According to HISS, MgCdZnS3 (Cm) has a mean atomic volume of 22 Å³/atom.
According to PBEsol+SOC, hexagonal MnCoGe (under uniaxial strain of +3% in the [11-20] direction) has a D(E) averaged from about 0.2 eV below to about 0.2 eV above E_F of 0.824 states/eV per atom, a maximum spin magnetic moment on a single atom of 2.910 μB and a magnitude of the largest atomic orbital magnetic moment of 0.020 μB. In the lab, MnCoGe (hexagonal Ni2In-type, P63/mmc) shows an ordered moment of 2.4 μB (for Mn, NMR).
At the r2SCAN+SOC level, L12 Pt3Sn (Pm-3m, no. 221) ((001) plane strained biaxially by -2%) shows a D(E) averaged from about 0.2 eV below to about 0.2 eV above E_F of 0.283 states/eV per atom, a ⟨v_F⟩ of 2.914 10⁵ m/s, an energy relative to the unstrained structure of 10.66 meV atom⁻¹ and an avg. in-plane stress (+ = tension) of -5.575 GPa.
At the PBEsol level, Ga5N2As2Sb (R3m) (+2% biaxial strain in the (0001) plane, other dimensions held) (remark: doubtful: differences from other cells or methods may come from unequal k-meshes, smearings or other settings) shows a softest optical mode frequency at q = 0 (negative if unstable) of 36.87 cm-1.
According to PBEsol, orthorhombic Ga2AlN2P (Imm2, no. 44) has a mean atomic volume of 14 Å³/atom.
According to HSE06, Sr2Cu2In (Immm) has a mean atomic volume of 26 Å³/atom.
At the r²SCAN level, tetragonal ordered Sc0.625Ga0.375N (P4mm, no. 99) shows a mean atomic volume of 11 Å³/atom.
At the SG4 level, Rh2Cu3 (R-3m) shows a D(E) averaged from about 0.2 eV below to about 0.2 eV above E_F of 0.848 states/eV per atom.
At the HSE06 level, orthorhombic Ti6Mn3TlIn2 (Cmmm, no. 65) shows a mean atomic volume of 16 Å³/atom.
At the PBEsol level, rhombohedral ZnIn2SiO6 (R3, no. 146) (remark: without LO-TO splitting) shows a highest phonon wavenumber at q = 0 (without LO–TO splitting) of 687 cm-1.
At the HISS level, monoclinic W2AlInO8 (Cm, no. 8) shows a G_VRH of 125.0 GPa, a Hill-averaged Young's modulus of 321.0 GPa, a maximum phonon frequency at Γ (simulation cell) of 911.6 cm-1, a VRH Poisson's ratio of 0.284, a longitudinal sound speed in the polycrystalline material of 7.079 km s⁻¹ and a polycrystalline transverse sound velocity of 3.886 km s⁻¹.
According to HISS, 8H-silicon carbide (P63mc, no. 186) (at 6 GPa) has a computed energy gap of 3.2 eV. Experimentally, SiC (8H, P63mc) at ambient pressure has a band gap of 2.86 eV (indirect, exciton gap).
At the r²SCAN level, hexagonal Au3Cu (P63/mmc, no. 194) shows an electron-phonon resistivity at 300 K of 5 μΩ·cm. As measured, Au3Cu (Fm-3m) has a resistivity of 2.3 μΩ cm (298 K, disordered, phonon part only).
At the r²SCAN level, rhombohedral PbRhCl6 (R-3m, no. 166) (in the unit cell of BaRhCl6) (remark: without LO-TO splitting) shows a highest phonon wavenumber at q = 0 (without LO–TO splitting) of 340 cm-1.
According to rev-vdW-DF2, monoclinic AlIn2GaPSb3 (Pm, no. 6) (remark: doubtful: it includes the strain energy of another functional's geometry) has an alloy formation enthalpy from the Amm2 parent compounds In3GaPSb3 and Al3GaPSb3 of 14.77 meV atom⁻¹.
At the r²SCAN level, triclinic KGaF3 (P-1, no. 2) shows a formation energy per atom of -2.8 eV atom⁻¹.